{"compound": "ordered AlP0.5As0.5", "space_group": "P3m1", "system": "-3% uniaxial strain along [0001]", "method": "PET-MAD-S 1.6 (machine-learned potential)", "energy relative to the unstrained cell [meV/atom]": 9.219, "uniaxial stress, positive in tension [GPa]": -4.576}
{"compound": "YGaN2", "space_group": "P3m1", "method": "PBE", "lowest optical phonon at the zone centre (negative if imaginary) [cm⁻¹]": 138.6}
{"compound": "FeSbI", "space_group": "Pmn21", "method": "PBE", "remark": "without LO-TO splitting", "highest zone-center phonon [cm-1]": 243}
{"compound": "ordered W0.5Mo0.5S2", "space_group": "P-6m2", "system": "-3% biaxial strain in the (0001) plane", "method": "GW (G₀W₀@PBE)", "theoretical band gap [eV]": 1.35, "experiment": "unstrained W0.5Mo0.5S2 (alloy, P63/mmc): band gap 1.4 eV (photoluminescence at ambient conditions)"}
{"compound": "GST", "space_group": "Cm", "method": "PBE", "volume [Å³/atom]": 32.2}
{"compound": "Hf2Zr2C3N", "space_group": "R-3m", "system": "+1% biaxial strain in the (0001) plane", "method": "vdW-DF-C09", "density of states within about 0.2 eV of the Fermi level [states/eV per atom]": 0.146}
{"compound": "ZrCo2", "space_group": "Fd-3m", "method": "r2SCAN", "lowest optical phonon at the zone centre (negative if imaginary) [cm⁻¹]": 114.0}
{"compound": "PbCdO2", "space_group": "P2_1/m", "method": "PBE+D3(BJ)", "volume [Å³/atom]": 19.0}